Simulation summary

Measurements on CdSiP2 (I-42d) find a smallest direct gap of 2.71 eV (chalcopyrite, 90 K, thermoreflectance). Calculations on CdSiP2 (I-42d) with DD-PBE0+SOC yield a calculated direct gap E_g,dir of 1.891 eV. Calculations on K2ThIBr5 (Cm) with r2SCAN+D3(BJ) (remark: doubtful) yield a hole eff. mass (directional harmonic avg.) of 3.713 mₑ. With r²SCAN, we obtain for Mg₃GaO (Pm-3m, No. 221) a ρ(300 K) of 11 μΩ-cm. With MACE-MPA-0 (machine-learned potential), we obtain for V₄Cr (R-3m, No. 166) ([11-20], [0001] shear strain component = +1.5%) a strain energy per atom of 0.727 meV atom⁻¹ and a tangential stress of 1.199 GPa. Calculations on LiBaIrH₆ (F-43m, No. 216) with r²SCAN (remark: without LO-TO splitting) yield an ω_max(Γ) of 2047 cm⁻¹. When unstrained GeO2 (rutile, P42/mnm) is measured, the band gap is 4.68 eV (10 K, optical absorption). Calculations on α-PbO2-type germanium dioxide ([001], [010] shear strain component = +5.4%) with WC yield a calculated E_g of 2.2 eV. With LDA, we obtain for CsCl-type RhIn (Pm-3m, No. 221) (ε_biax = -3% in the (001) plane) (remark: doubtful) a strain energy per atom of -4.581 meV atom⁻¹. With PBEsol, we obtain for InAlGa₂Sb₄ (I-4, No. 82) (remark: doubtful: the gap is so narrow that the bands may be inverted) a hole eff. mass (directional harmonic avg.) of 0.047 mₑ. With LDA, we obtain for TiNbSnC (P6₃mc, No. 186) a heat of formation of -0.7 eV atom⁻¹. Calculations on TiV₂C₂ (R-3m, No. 166) with HSE06 (remark: without LO-TO splitting) yield an ω_max(Γ) of 704 cm⁻¹. Calculations on WPt₂Cu (P4/mmm, No. 123) with PET-OMAD-S (machine-learned potential) yield a C44 of 129.1 GPa, a ν_VRH of 0.309, a longitudinal sound velocity v_l (polycrystalline) of 4.441 km s⁻¹, an aggregate shear-wave velocity V_S of 2.335 km s⁻¹ and an elastic Debye temperature θ_D of 321.1 K. Measurements on LaBS3 (Pna21) find a band gap of 3.18 eV. With GW (G0W0 from HSE06), we obtain for LaBS₃ (C2/m, No. 12) a calculated E_g of 3.3 eV. Calculations on Cd3SnSe2Te2 (Fmm2) with PBEsol yield an average volume per atom of 26 A^3/atom. With r2SCAN+rVV10, we obtain for Ti₂CuAl (P4/mmm, No. 123) a DOS within ~0.2 eV of E_F of 1.137 states/eV per atom and an average Fermi velocity of 3.041 10⁵ m/s. Calculations on Pt₃B (P6₃22, No. 182) with LDA (VWN) yield a DOS within ~0.2 eV of E_F of 0.369 states/eV per atom. With rev-vdW-DF2, we obtain for CoPt₂Ni (C2/m, No. 12) a magnetic moment per atom of 0.8 μB/atom.